First-principles data

| crystal | space group | case | functional | remark | result | measured |
|---|---|---|---|---|---|---|
| SrBiAs(001) | Cmcm | 6.5 Å film | SG4 | doubtful | DOS near EF (about ±0.2 eV) 0.730 states/eV per atom | - |
| SrCaGe | P-62m | - | DFT-r2SCAN | - | formation enthalpy -0.69 eV atom⁻¹ | - |
| CdSe | P4₂/mnm | - | MVS | - | onset of the high-absorption region (α ≥ 10/μm) 3.544 eV; spectral reflectance at 589 nm 18.42 %; real refractive index (589 nm) 2.503; extinction coefficient at 589 nm 0.028; real refractive index (193 nm) 2.214; extinction coefficient at 193 nm 1.346 | CdSe (P63mc): refractive index = 2.45 |
| Ta2MoGa2 | P4/mbm | - | DFT-PBEsol | without LO-TO splitting | highest-frequency Γ mode without LO–TO splitting 317 cm^-1 | - |
| Ti₅VAlC₃ | R3m | neutral antisite titanium on the vanadium sublattice (Ti_V), 40-atom cell | DFT-PBEsol | doubtful | net spin magnetic moment per cell 0.000 Bohr magnetons; largest atomic spin magnetic moment 0.000 Bohr magnetons | - |
| MgLaZnIn | F-43m | mercury dopant on an indium site (Hg_In), 12.5% Hg | DFT-HSE06 | - | theoretical energy of the lowest unoccupied state relative to the highest occupied state 0.000 eV | - |
| B2 CoAl | Pm-3m | Hf substituting for Al, 12.5% Hf | PBEsol+SOC | doubtful | net spin magnetic moment per cell 1.067 Bohr magnetons | - |
| Pt3AuZn2 | P4/mmm | (110) surface, 10.1 Å film | TASK | - | E_vac − EF 4.73 eV | - |
| ordered Mg₀.₂₅Hg₀.₂₅Zn₀.₅Se₀.₂₅S₀.₇₅ | Cm | - | OFR2 | - | V/N 22.3 A^3/atom | - |
| Rh9Co2Zn | P4/mmm | neutral O interstitial, 48-atom cell | DFT-PBEsol | - | DOS near EF (about ±0.4 eV) 1.250 states/eV per atom; spin polarization P close to the Fermi level -3.82 %; largest atomic spin magnetic moment 1.849 Bohr magnetons | - |
| NbRu₅NiAl₅ | I-4m2 | neutral ruthenium vacancy (V_Ru) (next to 6 Al, 2 Nb and 6 Ru), 24-atom cell | GAM | - | DOS near EF (about ±0.4 eV) 0.399 states/eV per atom | - |
| Bi₂OS₂ | P4/nmm | antimony dopant on a bismuth site (Sb_Bi) (4-fold site), 12.5% Sb | rVV10 | doubtful | theoretical largest gap near EF 0.900 eV; theoretical energy of the lowest unoccupied state relative to the highest occupied state 0.900 eV | Bi2OS2 (P4/nmm): optical gap = 0.99 eV (from a Tauc plot that assumes a direct transition, at an unstated temperature, by diffuse reflectance, on a powder) |
| TaSe₃ | P2₁/m | palladium dopant on a tantalum site (Pd_Ta) (site 2 of 2), 1 in 8 | r2SCAN+rVV10 | - | a 9.914 angstrom; cell length b 3.498 angstrom; lattice parameter c 10.53 angstrom; average distance from the impurity site to the 8 nearest atoms 2.781 angstrom; per-atom volume change ΔV/V0 0.351 % | - |
| Zr₃SSe₃Te₂ | P3m1 | - | HSE06+D3(BJ) | - | DOS near EF (about ±0.4 eV) 0.148 states/eV per atom | - |
| ordered PtSSe₀.₅Te₀.₅ | Cm | - | r2SCAN+rVV10 | doubtful: the average over energy may be far from the value at the Fermi level itself, and can even change the other way | DOS near EF (about ±0.4 eV) 0.180 states/eV per atom | - |
| Nb₂CN | P6₃/mmc | boron dopant on a carbon site (B_C), 1 in 8 | r2SCAN+SOC | - | ΔE_sub 0.33 eV | - |
| Ca₄Mg | P-42₁c | - | DFT-PBEsol | without LO-TO splitting | highest-frequency Γ mode without LO–TO splitting 206 cm^-1 | - |
| Cs2PdI2Cl4 | I4/mmm | (100) surface, 16.1 Å film | DFT-r2SCAN | - | surface energy σ 0.15 J/m² | - |
| CaMg₅P₄(11-20) | P-3m1 | 6.3 Å film | BEEF-vdW | - | electron affinity (EA) 3.86 eV | - |
| Pt₃In(100) | I4/mmm | 6.1 Å film | DFT-r2SCAN | - | mean nearest-neighbour distance 2.757 angstrom; geometric slab thickness excluding atomic radii 4.354 angstrom; minimum interatomic distance 2.698 angstrom | - |
| KAlSe₂ | C2/c | - | PBEsol+D3(BJ) | - | V/N 27.1 A^3/atom | - |
| YRhGa | Pnma | neutral Rh vacancy, 24-atom cell, from the pure elements | DFT-HSE06 | doubtful: it includes the strain energy of another functional's geometry | defect formation energy 2.22 eV | - |
| LaIrAl₂(11-20) | R3m | 10.9 Å film | DFT (LDA) | doubtful: it includes the strain energy of another functional's geometry | surface energy σ 1.42 J/m² | - |
| theta-Al₂O₃ | C2/m | phosphorus dopant on an oxygen site (P_O) (site 1 of 3), 1 in 36 | DFT-HSE06 | - | a 11.80 angstrom; cell length b 2.918 angstrom; lattice parameter c 5.736 angstrom; average distance from the impurity site to the 3 nearest atoms 2.320 angstrom; per-atom volume change ΔV/V0 2.333 % | - |